Computed values

We ran DFT (PBEsol) on Ba2Au2CoO2Se2 (space group I4/mmm) (remark: without LO-TO splitting) and found that its top zone-centre optical mode is 387 cm-1.
We ran r2SCAN meta-GGA on Ba₄SeS₂Te (space group Pmmm) (+1% uniaxial deformation along [001]) (remark: without LO-TO splitting) and found that its top zone-centre optical mode is 194 cm-1.
We ran PET-MAD-S 1.6 (machine-learned potential) on Mg₂Cd₃S₄Te (space group R3m) (remark: without LO-TO splitting) and found that its top zone-centre optical mode is 380 cm-1.
When Sr4N2HI (space group R-3m) (on the lattice of Ba4N2HI) is calculated with PBE0+SOC (remark: without LO-TO splitting), the top zone-centre optical mode is 543 cm-1.
We ran r2SCAN meta-GGA on TiSi₃C₄ (space group Amm2) (under biaxial strain of +2% in the (001) plane) (remark: without LO-TO splitting) and found that its top zone-centre optical mode is 806 cm-1.
We ran r2SCAN meta-GGA on PtBaO₃ (space group Cmcm) (remark: without LO-TO splitting) and found that its top zone-centre optical mode is 586 cm-1.
When ZnCdMg₂O₄ (space group Amm2) is calculated with r2SCAN meta-GGA (remark: without LO-TO splitting), the top zone-centre optical mode is 582 cm-1.
When SrSi2-type BaSi₂ (under biaxial strain of +2% in the (111) plane) is calculated with MACE-MPA-0 (machine-learned potential) (remark: without LO-TO splitting), the top zone-centre optical mode is 298 cm-1. In experiments on BaSi2 (orthorhombic, Pnma), the highest zone-centre phonon is 486 cm⁻¹ (film, Raman microscopy).
We ran HSE06 hybrid DFT on Cu₂FePd₃ (space group P4/mmm) (remark: without LO-TO splitting) and found that its top zone-centre optical mode is 227 cm-1.
We ran DFT (PBEsol) on Al₂GaInSb₄ (space group P4̄m2) (at 3 GPa) (remark: without LO-TO splitting) and found that its top zone-centre optical mode is 341 cm-1.
We ran r2SCAN meta-GGA on Al3N2P (space group Imm2) (+0.8% biaxial strain in the (001) plane) (remark: without LO-TO splitting) and found that its top zone-centre optical mode is 661 cm-1.
We ran HISS on Ti2InGa (space group P4/mmm) (remark: without LO-TO splitting) and found that its top zone-centre optical mode is 268 cm-1.